Simulation summary

compound; symmetry; system; method; V/N [Å^3/atom]; experimental value
GeSb2Se4; I-4m2, no. 119; -; DFT-PBEsol; 25.4; -
Al3MgB8; Pmmm, no. 47; (001)-plane biaxial strain: +1.2%; DFT-PBEsol; 8.8; -
SnCSi6; R3m, no. 160; -; PET-OMat-S (machine-learned potential); 19.0; -
Mn2CoNi; Pmmm; +2.4% biaxial strain in the (010) plane; DFT-PBE; 11.5; -
PbHgS2; P-4m2; -; DFT (LDA); 28.8; -
Al2RhCo; P4/mmm, no. 123; -; DFT-PBE; 12.6; -
WO2S; P4/mmm, no. 123; -; DFT-PBE; 17.4; -
Pb2ZrSnO6; Pmm2; -; DFT (LDA); 13.6; -
ZrSiO4; Cm, no. 8; -; rigid-ion Morse (force field); 24.4; ZrSiO4 (I41/amd): volume 10.95 Å³/atom (diffraction)
Sb3O7F; Cmmm; -; PET-OMat-S (machine-learned potential); 12.4; -
AgYS2; R-3m; -; DFT (r2SCAN); 21.4; -
rutile SnO2; P42/mnm; -; RPBE; 12.9; volume 11.92 Å³/atom (diffraction)